crystal; space group; system; experimental value; functional; remark; result
CrMnO4; Cmmm; -; -; LDA; doubtful: it includes the strain energy of another functional's geometry; formation energy per atom -2.05 eV/atom
Cd3PbSe4; #160; -; -; SevenNet-0 (machine-learned potential); -; formation energy per atom -0.58 eV/atom
Ga8P7Sb; #8; -; -; HSE03; -; calculated bandgap 1.10 eV
CoPdSi2; #4; ε_biax = -4.5% in the (001) plane; -; WC; -; density of states within about 0.2 eV of the Fermi energy 0.395 states/eV per atom
WTeO6; P4mm; -; -; GGA-PBE; -; calculated bandgap 0.47 eV
GeO2TeTi; #107; -; -; MACE-MPA-0 (machine-learned potential); doubtful: it relaxed to a cell whose proportions differ from the given one's by over 8%; volume per atom 17.1 Å³ per atom
NbSi4W; #12; ε_biax = -1% in the (001) plane; -; r²SCAN; -; volume per atom 13.8 Å³ per atom
HfZrO4; P21; -; -; PBE0@PBE; -; calculated minimum direct energy gap 6.491 eV
MoSSe3W; #156; shear strain of +1.5% between the [1-100] and [11-20] directions; -; GGA-PBE; doubtful; effective mass of electrons 0.54 m0
B2Co3Zr; #191; -; volume = 10.39 Å³/atom (diffraction); GGA-PBEsol; -; volume per atom 10.0 Å³ per atom
CN2Nb2Ta; #187; ε_biax = +3% in the (0001) plane; -; GGA-PBEsol; -; volume per atom 11.4 Å³ per atom
CoZnTe2; P-4m2; +1.5% biaxial strain in the (001) plane; -; PBEsol+U; -; net magnetization 0.00 μ_B/atom
CrMoN2; #164; at p = 4 GPa; -; MACE-MPA-0 (machine-learned potential); -; volume per atom 9.2 Å³ per atom
PbSiGe2; Pmm2; -; -; GGA-PBE; -; first-shell Pb bond distance (max.) 2.721 Å
MoNbSi6W; #42; ε_biax = +1.2% in the (001) plane; -; PET-MAD-S 1.6 (machine-learned potential); -; volume per atom 14.0 Å³ per atom
BIn4P5; #8; -; -; HSE06@PBE; -; calculated bandgap 1.00 eV
L12 AlNi3; -; -; saturation moment per atom = 0.0563 μB (magnetization measurement); PW91; -; net magnetization 0.19 μ_B/atom
In2PSb; #160; -; -; GGA-PBE; -; softest optical mode frequency at q = 0 (negative if unstable) 44.07 cm-1
AlAs6Ga5; #156; -; -; AM05; -; calculated bandgap 0.57 eV
Al2GaInO6; #146; -; -; GGA-PBE; -; "softest optical mode frequency at q = 0 (negative if unstable) 150.6 cm-1; ⟨ε_∞⟩ 3.996; n_∞ (orientational average) 1.999; linear birefringence (e-ray index minus o-ray index) 0.000"
GeSb2S2Te2; R3m; -; -; rVV10; -; calculated minimum direct energy gap 0.640 eV
ZrMoN2; P-3m1; -; -; r²SCAN; -; density of states within about 0.2 eV of the Fermi energy 0.349 states/eV per atom
SbTe6Y3; -; two-dimensional (2D) nanosheet; -; GGA-PBEsol; -; formation energy per atom -1.03 eV/atom
CaMgO8Pt3; #160; -; -; GGA-PBE; -; effective mass of electrons 1.17 m0
AuBr2ClCs; #8; at p = 1 GPa; -; GGA-PBE; -; volume per atom 33.4 Å³ per atom
CoRuSn4; P4/mmm; -; -; MACE-MPA-0 (machine-learned potential); -; bulk modulus B 94 GPa
Ga2N5Sc2Y; #44; under uniaxial strain of -1.6% in the [001] direction; -; r2SCAN+D3(BJ); -; effective mass of electrons 0.36 m0
LuGaAl2O6; R3; -; -; GGA-PBE; -; "density 6.377 g cm⁻³; avg. NN distance r_NN 1.944 Å; lattice parameter a 5.126 Å; lattice parameter c 13.55 Å; average Lu-site bond length (6 nearest neighbors) 2.242 Å"
Al2CaO6Sr; #123; at p = 6 GPa; -; GGA-PBE; -; volumetric strain -3.541 %
C3Hf4N3Zr2; #8; ε_biax = -1.2% in the (010) plane; -; GGA-PBE; -; "first-shell Zr bond distance (max.) 2.363 Å; strain perpendicular to the (010) plane 0.656 %"
In7Sn; #187; -; -; GGA-PBEsol; doubtful; "avg. NN distance r_NN 3.282 Å; lattice parameter a 6.583 Å; lattice parameter c 5.447 Å"
Ge3N8Si3; #6; under biaxial strain of -2.25% in the (001) plane, other dimensions fixed; -; GGA-PBEsol; -; "energy relative to the unstrained structure 18.98 meV atom⁻¹; average of the two in-plane principal stresses (tension taken as positive) -12.39 GPa"